Compound & Symmetry & Case & Functional & Atomic volume [Å^3/atom] & measured \\
\hline
BeOsPb & I4mm & - & DFT-r2SCAN & 16.1 & - \\
GaAsO₄ & C222₁ & - & DFT-r2SCAN & 14.8 & GaAsO4 (P3121): volume = 13.63 Å³/atom (293 K, diffraction) \\
HfV3C4 & Pm-3m & - & DFT-HSE06 & 9.7 & - \\
rock-salt SrSe & Fm-3m & -2.4% biaxial strain in the (001) plane & DFT-r2SCAN & 29.7 & unstrained SrSe (Fm-3m): volume = 30.23 Å³/atom (diffraction) \\
Mg₃CdO₄ & Cmmm & under an applied pressure of 10 GPa & r²SCAN+rVV10 & 9.7 & - \\
ZnSiAs₂ & Pna2₁ & - & DFT-PBEsol & 21.3 & - \\
HfTaV4 & F-43m & - & HISS+SOC & 15.2 & - \\
W₄Nb₃Mo & Cm & (001) biaxial strain, ε = -0.75% & DFT-r2SCAN & 16.4 & - \\